r2SCAN0 gives rock-salt barium monoxide (r2SCAN-optimized structure) a calculated band gap of 4.27 eV. Experimentally, it has a band gap of 3.98 eV (NaCl structure, 2 K, direct, at X).
G0W0@r2SCAN gives cubic zirconium tungstate in No. 198 (r2SCAN-optimized structure) a calculated band gap of 5.99 eV. In the lab, it shows a band gap of 4.0 eV.